Task: estimate the HSE06 result for a (100)-oriented ordered ZnS₀.₂Te₀.₈ surface in Imm2, orthorhombic (thickness t = 6.3 Å).
Answer: theoretical direct band gap 2.733 eV

Task: estimate the r2SCAN+D3(BJ) result for gamma-H₄NBr in P4/nmm, tetragonal.
Answer: theoretical direct band gap 5.008 eV

Task: estimate the HISS+SOC result for a (11-20)-oriented Sn₂PbSe₂Te surface in P3m1, trigonal (thickness t = 8.6 Å).
Answer: theoretical direct band gap 1.445 eV

Q: What does LDA give for a (11-20)-oriented AlZnAsS surface in R3m, rhombohedral (thickness t = 3.9 Å)?
A: The theoretical direct band gap is 2.709 eV.

Task: estimate the HISS result for an isolated sheet of SnTiZrS₆ in R3, rhombohedral (2L) (remark: doubtful: the cells may differ in a second way, such as a distortion that only some of them made, so their differences needn't come from the stated change).
Answer: theoretical direct band gap 2.141 eV

Task: estimate the TM result for a (100)-oriented YBa₂O₃F surface in P4/nmm, tetragonal (thickness t = 6.5 Å).
Answer: theoretical direct band gap 2.145 eV

Q: What does HSE06+D3(BJ) give for an isolated sheet of Pt₄SSe₄Te₃ in Pm, monoclinic (layer count 1)?
A: The theoretical direct band gap is 1.294 eV.

Task: estimate the HSE06 result for a (010)-oriented AlCuSTe surface in Cc, monoclinic (thickness t = 4.0 Å).
Answer: theoretical direct band gap 3.264 eV

Q: What does PBEsol give for a (100)-oriented ordered PbS₀.₅Se₀.₅ surface in Fmmm, orthorhombic (thickness t = 10.6 Å) (remark: doubtful: the gap is so narrow that the bands may be crossed or inverted)?
A: The theoretical direct band gap is 0.078 eV.
In experiments on bulk PbS0.5Se0.5 (alloy, Fm-3m), the band gap is 0.33 eV (300 K).

Q: What does HSE06 give for Sn₂NiFeV₂ in I-42d, tetragonal?
A: The theoretical direct band gap is 1.208 eV.

Q: What does HISS+SOC give for PbCa₂I₆ in P-31m, trigonal?
A: The theoretical direct band gap is 3.407 eV and the hole conductivity effective mass (directional harmonic mean) is 2.211 m₀.

Q: What does HSE06+D3 give for O3-NiO₂?
A: The theoretical direct band gap is 2.931 eV.